Dy3Se4 [I-43d, No. 220] by r2SCAN -> formation enthalpy -2.05 eV per atom
CePt2Au3 [Imm2, No. 44] by r2SCAN -> formation enthalpy -0.67 eV per atom
TaO2Br [Cmcm, No. 63] by HSE06 -> formation enthalpy -2.39 eV per atom
Bi2SeS2 [R-3m, No. 166] by HSE06 -> formation enthalpy -0.33 eV per atom
Sr3Ge2B6O16 [P-1, No. 2] by r2SCAN -> formation enthalpy -2.68 eV per atom
Fe3IrSi4 [R3, No. 146] by r2SCAN -> formation enthalpy -0.36 eV per atom
MgCuAl [Imma, No. 74] by r2SCAN -> formation enthalpy -0.21 eV per atom
PbLa24Ti11O60 [Pm, No. 6] by r2SCAN -> formation enthalpy -3.60 eV per atom
Cu2HgIn2S5 [C222_1, No. 20] by HSE06+D3 -> formation enthalpy -0.54 eV per atom
Hf3Ta2Ge3 [P63/mcm] by r2SCAN -> formation enthalpy -0.67 eV per atom
Ba4B11O20F [Cmc2_1, No. 36] by r2SCAN -> formation enthalpy -2.90 eV per atom
BaSrZr2O6 [I4mm, No. 107] by r2SCAN -> formation enthalpy -3.57 eV per atom
Ho2AlSi2 [Immm, No. 71] by r2SCAN -> formation enthalpy -0.78 eV per atom
Ta5Ga3 [I4/mcm, No. 140] by r2SCAN -> formation enthalpy -0.33 eV per atom; vs observed: formation enthalpy -226.4 kJ/mol, or -0.2933 eV/atom (powder, direct synthesis calorimetry at 1373 K)
CeNi2Si3 [I4/mmm] by PBEsol -> formation enthalpy -0.73 eV per atom
Li3Ir2Al4 [P-3m1] by r2SCAN -> formation enthalpy -0.68 eV per atom
Ag2BeSiSe4 [I-4, No. 82] by r2SCAN -> formation enthalpy -0.48 eV per atom
Ca47MoSn16O16 [I4/mmm] by r2SCAN -> formation enthalpy -1.75 eV per atom
Rb3AuSi4 [Pmmn, No. 59] by r2SCAN -> formation enthalpy -0.21 eV per atom
Sc2SnN [P6_3/mmc, No. 194] by r2SCAN -> formation enthalpy -1.41 eV per atom
Sc3GeN2 [P6_3/mmc, No. 194] by r2SCAN -> formation enthalpy -1.71 eV per atom
LiVMoO6 [Cm, No. 8] by r²SCAN+rVV10 -> formation enthalpy -2.35 eV per atom
RbHoCdSe3 [Cmcm, No. 63] by r²SCAN+rVV10 -> formation enthalpy -1.58 eV per atom
orthorhombic perovskite ScCrO3 by r²SCAN+U+rVV10 -> formation enthalpy -3.16 eV per atom